Computed values

When Al5 P4 Sb1 (I-4m2) is calculated with PBEsol (remark: doubtful), the mean electronic relative permittivity is 9.154 and the long-wavelength refractive index (mean over directions) is 3.026. When Pb2Hg4Se3S3 (P1) (+3% biaxial strain in the (001) plane, other dimensions held) is calculated with r2SCAN, the mean electronic relative permittivity is 8.153 and the long-wavelength refractive index (mean over directions) is 2.855. We ran PBEsol on As1 Cs2 N1 O6 (Pmm2) and found that its mean electronic relative permittivity is 2.720 and its long-wavelength refractive index (mean over directions) is 1.649. When Mg1 O4 Zn3 (P-4m2) is calculated with r2SCAN+D3(BJ), the mean electronic relative permittivity is 3.871 and the long-wavelength refractive index (mean over directions) is 1.968. When tetragonal zinc diphosphide (uniaxial [001] strain of -2.25%) is calculated with PBEsol (remark: doubtful), the mean electronic relative permittivity is 10.37 and the long-wavelength refractive index (mean over directions) is 3.221. As measured, unstrained ZnP2 (P41212) has a refractive index of 3.115 (single crystal, at 632.8 nm, along c, 293 K). When Ca3SbIBr2 (P4/mmm) is calculated with PBEsol (remark: doubtful), the mean electronic relative permittivity is 5.668 and the long-wavelength refractive index (mean over directions) is 2.381. We ran PBEsol on As2 Au1 Cs4 Cu1 (C2/m) (uniaxial [100] strain of -1.5%) (remark: doubtful) and found that its mean electronic relative permittivity is 7.564 and its long-wavelength refractive index (mean over directions) is 2.750. When Cs1 Pb2 Rb1 S1 Te2 (Cm) (+1.8% shear deformation between [001] and [010]) is calculated with PBEsol (remark: doubtful), the mean electronic relative permittivity is 7.038 and the long-wavelength refractive index (mean over directions) is 2.653. When ilmenite magnesium metastannate is calculated with r2SCAN, the mean electronic relative permittivity is 3.566 and the long-wavelength refractive index (mean over directions) is 1.889. When Cs1 Cu1 I2 (P4/nmm) is calculated with r2SCAN+D4 (remark: doubtful), the mean electronic relative permittivity is 4.181 and the long-wavelength refractive index (mean over directions) is 2.045. When Ba1 Cd1 O3 Zn1 (Imm2) is calculated with r2SCAN+D3(BJ)-ATM, the mean electronic relative permittivity is 4.597 and the long-wavelength refractive index (mean over directions) is 2.144. We ran BLYP on PbZn3O4 (P-4m2) (remark: doubtful) and found that its mean electronic relative permittivity is 5.986 and its long-wavelength refractive index (mean over directions) is 2.447. We ran r2SCAN on tin carbide (P3m1) (remark: doubtful) and found that its mean electronic relative permittivity is 9.360 and its long-wavelength refractive index (mean over directions) is 3.059. We ran LDA on zinc-blende beryllium selenide and found that its mean electronic relative permittivity is 6.112, its long-wavelength refractive index (mean over directions) is 2.472 and its birefringence (extraordinary less ordinary index) is 0.000. Experiment gives BeSe (F-43m) an electronic permittivity of 6.1. When Ba2 Br3 Cl1 H2 (Pm) is calculated with N12, the mean electronic relative permittivity is 3.182 and the long-wavelength refractive index (mean over directions) is 1.784. When rock-salt quicklime is calculated with LDA, the mean electronic relative permittivity is 3.876, the long-wavelength refractive index (mean over directions) is 1.969 and the birefringence (extraordinary less ordinary index) is 0.000. As measured, it has an electronic permittivity of 3.28 (square of refractive index, labelled sodium D line) and a refractive index of 1.83 (cubic, at 589 nm, light microscopy). We ran PBEsol on Au1 Cs1 Mg1 Se2 (Cmme) (lattice parameters set to CsMgAuTe2 values) and found that its mean electronic relative permittivity is 4.661 and its long-wavelength refractive index (mean over directions) is 2.159. We ran r2SCAN+D3(BJ) on As1 Cl1 I2 Mg1 Zn2 (Pm) and found that its mean electronic relative permittivity is 4.707 and its long-wavelength refractive index (mean over directions) is 2.170. We ran r2SCAN on SiGe3O8 (P-4) and found that its mean electronic relative permittivity is 2.500, its long-wavelength refractive index (mean over directions) is 1.581 and its birefringence (extraordinary less ordinary index) is 0.012. When Li2 Lu3 Na1 S6 (C2/m) is calculated with r2SCAN+D4, the mean electronic relative permittivity is 5.217 and the long-wavelength refractive index (mean over directions) is 2.284. When NaH3N3C3O3Cl (R3m) (-2.25% biaxial strain in the (0001) plane) is calculated with AM05, the mean electronic relative permittivity is 2.365, the long-wavelength refractive index (mean over directions) is 1.538 and the birefringence (extraordinary less ordinary index) is -0.250. When Mg4 Se3 Te1 (Cm) (uniaxial [010] strain of -1%) is calculated with PBEsol+D3(BJ)-ATM, the mean electronic relative permittivity is 5.027 and the long-wavelength refractive index (mean over directions) is 2.242. When Ag1 I3 Na2 (Immm) is calculated with r2SCAN, the mean electronic relative permittivity is 3.984 and the long-wavelength refractive index (mean over directions) is 1.996. We ran PBEsol on Al1 Ga1 Na2 Se4 (I-42m) and found that its mean electronic relative permittivity is 6.398, its long-wavelength refractive index (mean over directions) is 2.529 and its birefringence (extraordinary less ordinary index) is 0.299. When magnesium pyrovanadate (C2/m) (-1.5% biaxial (100) strain at constant perpendicular cell length) is calculated with EV93, the mean electronic relative permittivity is 4.151 and the long-wavelength refractive index (mean over directions) is 2.038. When F2 K5 Rb1 Te2 (I4/mmm) is calculated with r2SCAN, the mean electronic relative permittivity is 3.368, the long-wavelength refractive index (mean over directions) is 1.835 and the birefringence (extraordinary less ordinary index) is -0.001. We ran r2SCAN+D4 on Ca1 O2 Sr1 (P4/mmm) and found that its mean electronic relative permittivity is 3.533, its long-wavelength refractive index (mean over directions) is 1.880 and its birefringence (extraordinary less ordinary index) is 0.001. When Be4SO3 (P-43m) is calculated with r2SCAN, the mean electronic relative permittivity is 3.645, the long-wavelength refractive index (mean over directions) is 1.909 and the birefringence (extraordinary less ordinary index) is 0.000. We ran AK13 on Mg3Ga2O6 (R3m) and found that its mean electronic relative permittivity is 3.037, its long-wavelength refractive index (mean over directions) is 1.743 and its birefringence (extraordinary less ordinary index) is -0.070. When Ge1 Mg2 Sb4 Si1 (I-4) is calculated with PBEsol (remark: doubtful), the mean electronic relative permittivity is 14.87 and the long-wavelength refractive index (mean over directions) is 3.856. We ran r2SCAN+D3(BJ)-ATM on MgAl2SnO6 (R3) and found that its mean electronic relative permittivity is 3.414, its long-wavelength refractive index (mean over directions) is 1.848 and its birefringence (extraordinary less ordinary index) is -0.038. We ran r2SCAN+D3(BJ)-ATM on α-zinc pyrovanadate (+3% biaxial (001) strain at constant perpendicular cell length) and found that its mean electronic relative permittivity is 3.980 and its long-wavelength refractive index (mean over directions) is 1.995.